ordered Sn₀.₂₅Si₀.₇₅ [No. 156], on the lattice of GeSi3 | DFT-PBE | mean density of states in a window of roughly ±0.2 eV centred on E_F: 0.098 states/eV per atom
Ga5AlP3As3 [Cm] | DFT-PBEsol | E_f: -0.37 eV per atom
ScCo₄Si [No. 187] | PET-OMat-S (machine-learned potential) | average volume per atom: 12.9 A^3/atom
YScSi₂O₇ [No. 5] | DFT-r2SCAN | ⟨d_NN⟩ (Sc site, 6-fold coordination): 2.126 Å
rocksalt lanthanum monotelluride | DFT-r2SCAN | average volume per atom: 34.2 A^3/atom; vs lab value: volume 33.32 Å³/atom (diffraction)
ordered Sn₀.₃₇₅Ge₀.₀₆₂₅Si₀.₅₆₂₅ [No. 160] | DFT-PBE | average volume per atom: 26.1 A^3/atom
CdZnAsBr [No. 160] | DFT-r2SCAN (remark: doubtful: it includes the strain energy of another functional's geometry) | E_f: -0.41 eV per atom
HgZn₂SeTe₂ [No. 156] | DFT-PBE | softest optical mode frequency at q = 0 (negative if unstable): 23.14 1/cm